First-principles data

Experimentally, bulk HfSe2 (P-3m1) has a band gap of 1.1 eV. A free-standing 2D crystal of 1T-hafnium diselenide (No. 164) (2 layers thick) was studied in HSE06 hybrid DFT, where its calculated electronic band gap equals 1.10 eV.

Experimentally, GeO2 (phase not stated) has a formation enthalpy of -580 kJ/mol (298 K). Within PBE+D3, α-PbO2-type GeO2 (Pbcn) (remark: doubtful: it includes the strain energy of another functional's geometry) is found to have an enthalpy of formation of -1.61 eV/atom.

Y3C2I (No. 164) was studied in DFT (PBE), where its cell volume per atom equals 21.0 Å³ per atom.

Within MACE-MPA-0 (machine-learned potential), the (11-20) face of ordered CdS0.6Se0.4 (No. 160) (d_slab = 4.3 Å) is found to have a surface energy γ of 0.22 J m-2.

Within PET-MAD-S 1.6 (machine-learned potential), the point defect Sb_Pb in SnPbS2 (No. 123) (substituted fraction x = 1/8) is found to have a substitution energy E_sub of 1.65 eV.

Within DFT (PBEsol), ordered Mg0.25Cd0.25Zn0.5O (No. 156) (remark: without LO-TO splitting) is found to have a maximum zone-center phonon frequency (no LO-TO splitting) of 584 cm^-1.

Within DFT-LDA, a free-standing 2D crystal of Sb2SeTe2 (No. 160) (2 layers thick) (remark: doubtful) is found to have an E_vac − E_VBM of 5.42 eV.

The point defect Sb_Ge in ordered Si0.5Ge0.5 (No. 44) (substituted fraction x = 1/16) was studied in AM05 (remark: doubtful: it includes the strain energy of another functional's geometry), where its substitution energy E_sub equals 0.81 eV.